Simulation summary

formula; symmetry; system; functional; remark; result; experiment
Na6AsPS4Se4; #1; +0.5% equibiaxial strain in (001); PET-OMAD-S+D3(BJ) (machine-learned potential); -; "strain energy per atom 0.188 meV atom⁻¹; avg. in-plane stress (+ = tension) 0.266 GPa"; -
montroydite (HgO); -; +0.75% [001]/[100] shear strain; PBEsol+D3(BJ); -; computed minimum vertical band gap 1.430 eV; -
CuCrO2; C2/m; -; PBEsol; -; m_e* 0.89 m_0; -
MnPtNi2; #47; uniaxially strained by +0.5% along [001]; PET-OMat-S (machine-learned potential); -; "strain energy per atom 0.194 meV atom⁻¹; stress along the uniaxial loading direction (positive for tension) 0.975 GPa"; -
LiPd4AuAl2; #166; -; PET-OMat-S (machine-learned potential); -; "second-order elastic constant C11 187.8 GPa; second-order elastic constant C12 119.5 GPa; second-order elastic constant C13 104.7 GPa; second-order elastic constant C33 159.0 GPa; second-order elastic constant C44 28.68 GPa"; -
stishovite (SiO2); -; -; HSE06; -; computed minimum vertical band gap 7.661 eV; optical gap 8.75 eV (single crystal, 290 K, optical absorption threshold)
Ta2NbC3; #187; -; PBE; -; enthalpy of formation -0.2 eV per atom; -
Cd5ZnS3Se3; #156; -; Stillinger-Weber (force field); -; bulk elastic modulus 61 GPa; -
AgSbSn2O6; R3; -; PBE; -; enthalpy of formation -1.2 eV per atom; -
Si2CGe; P-4m2; +2% biaxial strain in the (001) plane; SCAN; -; mean density of states in a window of roughly ±0.2 eV centred on E_F 0.106 states/eV per atom; -
ordered Sc0.625Al0.375N; #166; -; SevenNet-l3i5+D3(BJ) (machine-learned potential); -; "Voigt–Reuss–Hill shear modulus 118.6 GPa; VRH Young's modulus 300.9 GPa; second-order elastic constant C11 391.6 GPa; second-order elastic constant C12 147.2 GPa; second-order elastic constant C13 101.5 GPa; second-order elastic constant C33 464.3 GPa"; -
CdP2SnS6; #148; ordering with R-3 symmetry, 100% of pairs unlike; LDA; -; m_e* 0.47 m_0; -
TiMoCN; #156; -; MACE-MPA-0 (machine-learned potential); -; bulk elastic modulus 317 GPa; -
ordered Co2Si0.75Ge0.25; #6; -; r2SCAN; -; "mean density of states in a window of roughly ±0.4 eV centred on E_F 0.659 states/eV per atom; near-E_F spin polarization -39.24 %; largest local spin magnetic moment μ_spin 1.177 Bohr magnetons"; -
B2NP; P-6m2; -; PBE0@PBE; -; computed minimum vertical band gap 1.388 eV; -
RuNi3Ge2Si2; #6; -3% equibiaxial strain in (001); MACE-MPA-0 (machine-learned potential); -; "strain energy per atom 17.94 meV atom⁻¹; avg. in-plane stress (+ = tension) -7.457 GPa"; -
RbYAl8; C2/m; +1.5% biaxial strain in the (010) plane, other dimensions held; LDA; -; "mean nearest-neighbor separation 2.743 angstrom; shortest Rb nearest-neighbour distance 3.411 angstrom; longest Rb bond length in the first coordination shell 4.350 angstrom"; -
ordered Cs0.5Na3.5NiO3; #12; -; PBE+U; -; "unit-cell parameter a 10.97 angstrom; b 4.409 angstrom; unit-cell edge length c 10.85 angstrom; β (conventional cell) 90.30 degrees"; -
L12 FePt3; #221; -; PBE; not the ground state; average volume per atom 15 Å^3/atom; volume 14.42 Å³/atom (diffraction)
smithsonite (ZnCO3); #167; external pressure of 5 GPa; HSE06@PBE; -; computed band gap E_g 6.0 eV; -
sylvite (KCl); -; -; PET-OMAD-S (machine-learned potential); -; "Voigt–Reuss–Hill shear modulus 9.80 GPa; VRH Young's modulus 24.86 GPa; second-order elastic constant C11 41.25 GPa; second-order elastic constant C12 6.20 GPa; second-order elastic constant C44 6.51 GPa; Poisson's ratio from the Hill-averaged bulk and shear moduli 0.268"; shear modulus 9.51 GPa (NaCl structure, polycrystal, 298 K, Voigt-Reuss-Hill average of single-crystal constants, from single-crystal elastic constants), Young's modulus 25 GPa (cubic, 293 K, polycrystalline average calculated from single-crystal elastic data), C11 39.8 GPa (rock-salt, single crystal, 293 K), C12 6.6 GPa (rocksalt), C44 6.27 GPa (sylvite, single crystal, 298 K), Poisson's ratio 0.28 (rock salt, 298 K, Hill average from single-crystal elastic constants, ultrasonic pulse)
CsVO2F2; #62; -; r2SCAN; -; magnetic moment 0.0 Bohr magnetons per atom; -
Mg2MnSe3; #12; -1% equibiaxial strain in (100); PBEsol; -; average volume per atom 20 Å^3/atom; -
Ca2TiSnO6; #123; -; PBEsol; doubtful; m_e* 0.63 m_0; -